Simulation summary

Experimentally, RuSe2 (Pa-3) has a volume of 17.42 Å³/atom (diffraction). Within PBE0, pyrite-type RuSe2 is found to have a V/N of 17.4 A^3/atom.

As measured, ZnMn2O4 (I41/amd) has a highest zone-centre phonon of 679 cm⁻¹ (tetragonal spinel, ceramic, 300 K, micro-Raman scattering). Within optB86b-vdW, ZnMn2O4 (space group I41/amd) (remark: without LO-TO splitting) is found to have a highest Γ-point phonon frequency of 648 cm-1.

Within optB88-vdW, FeOCl (space group Pmmn) is found to have a spin contribution to the Fe magnetic moment of 3.36 μ_B.

Experiment gives SrSO4 (Pnma) a volume of 12.79 Å³/atom (diffraction). celestine (SrSO4) (space group Pnma) was studied in DFT (PBE), where its V/N equals 13.4 A^3/atom.

CsBa2SnS4Cl (space group P21/c) was studied in BEEF-vdW, where its E_f equals -1.68 eV atom⁻¹.

As measured, CdCl2 (R-3m) has a band gap of 6.4 eV (single crystal, near-normal-incidence reflectance). Within HSE06 with spin-orbit coupling, CdCl2 (space group R-3m) (on the r2SCAN+rVV10 structure) is found to have a calculated VBM–CBM gap of 4.90 eV.

LuCo3 (space group R-3m) was studied in r2SCAN meta-GGA, where its spin contribution to the Co magnetic moment equals 1.86 μ_B.

Experiment gives Bi2Se3 (R-3m) a Debye temperature of 182 K (0 K). alpha-Bi2Se3 was studied in revPBE+D3, where its v_L equals 3.19 km s⁻¹, its transverse sound velocity v_t equals 1.86 km s⁻¹ and its Θ_D equals 195 K.